First-principles data

According to r²SCAN, LiSr3Ca2YMg11N12 (Cm, #8) has a volume of 13.5 Å³/atom.
According to r²SCAN, Ta4Fe2Al (P6/mmm, #191) has a shear modulus of 94 GPa and a Young's modulus of 240 GPa.
At the r²SCAN level, PdTi9O20 (I-4) shows a density of 4.14 g/cm³, an energy above competing phases of 33 meV/atom and a cohesive energy of 6.44 eV/atom.
According to r²SCAN, Y3W2SbO12 (P2, #3) has an energy of formation of -2.91 eV/atom.
At the r²SCAN level, Hf4Zr3SbO16 (P1, #1) shows a theoretical band gap of 1.93 eV.
According to r²SCAN, Nb (Pnma, #62) has a mean surface energy of the equilibrium shape of 2.32 J/m², a share of the equilibrium shape on its main form of face of 25 %, a flatness of the equilibrium shape of 1.02, an elongation of the equilibrium shape of 1.01, a sphericity of the equilibrium shape of 0.96 and a formation energy of a 5 nm particle of 0.358 eV per atom. When Nb (Im-3m) is measured, the mean surface energy is 2.1 J/m² (high temperature, near melting point).
At the r2SCAN+rVV10 level, CuGe2BP4 (I-4, #82) shows a volume of 16.8 Å³/atom.
At the r²SCAN level, LiAu7 (001) (I4/mmm, #139) shows a surface energy of 0.90 J/m2.
At the r²SCAN level, Li3Ge (Fm-3m, #225) shows a density of 2.60 g/cm³, an energy above competing phases of 31 meV/atom, a cohesive energy of 2.50 eV/atom and a states at Fermi level of 0.32 per eV per atom.
According to r2SCAN+rVV10, ordered CdTe0.75Se0.25 (Pmm2, #25) has an energy of formation of -0.56 eV/atom.
At the HSE level, AgCd2AlO4 (I-4, #82) shows a theoretical least direct gap of 1.59 eV and a theoretical band gap with spin-orbit coupling of 1.36 eV.
At the r2SCAN+rVV10, against HSE06's band edges level, Ge on As's site in wurtzite AlAs (P63mc) shows a defect's acceptor level, above the valence-band top of 0.26 eV, a defect's deepest level, from the nearer band edge of 0.26 eV, a peak energy of the acceptor's emission of 2.00 eV and a defect's classical barrier to capture of 7.00 eV.
At the r²SCAN level, WNi6Sn (Pmm2, #25) shows an energy of formation of -0.05 eV/atom.
At the r2SCAN+rVV10 level, CsHf2GeTe2 (P63/mmc, #194) shows a density of 8.03 g/cm³, an energy above competing phases of 46 meV/atom, a cohesive energy of 4.86 eV/atom and a states at Fermi level of 0.23 per eV per atom.
According to r2SCAN+U+rVV10, Co4(HPO2Cl)(H2PO2)3Cl4·4H2O (P1, #1) has a net moment of 0.00 μB/atom.
According to the study of adsorption in the RPA (on RPBE's orbitals and structures), Li2MgPd2 (001) (I4/mmm, #139) (sites: 2) has an energy of H on one atom less that at its best other site, in the RPA of -0.23 eV and an energy of CO on one atom less that at its best other site, in the RPA of 0.12 eV.
According to r²SCAN, Hf4ReMnIr2 (R-3m, #166) has a net moment of 0.00 μB/atom.
According to r²SCAN, Zr2TaGa (Fm-3m, #225) has a largest atomic moment of 0.44 μB, a magnetisation of 0.11 T, a size of the spin polarisation at Fermi level of 27 % and a lead of parallel spins over the best other order of 10 meV per magnetic atom.
According to r²SCAN, ZrSiAs (001) (P4/nmm, #129) (slab: large) has an adsorption energy of H by r2SCAN of -0.41 eV.
At the r2SCAN+rVV10 level, Ac3TlO (100) (Pm-3m, #221) shows a surface energy of 0.85 J/m2.
According to r²SCAN, ScInO3 (R3c) has a volume of 12.2 Å³/atom.
According to r²SCAN, Ti3VO6 (0001) (R-3, #148) has a work function of 3.31 eV.
At the r²SCAN level, rocksalt ScSe shows a volume of 20.4 Å³/atom. When ScSe (Fm-3m) is measured, the volume is 20.09 Å³/atom (diffraction).
According to r2SCAN+rVV10, Na2MgCl4 (310) (Fd-3m, #227) has a surface energy of 0.34 J/m2.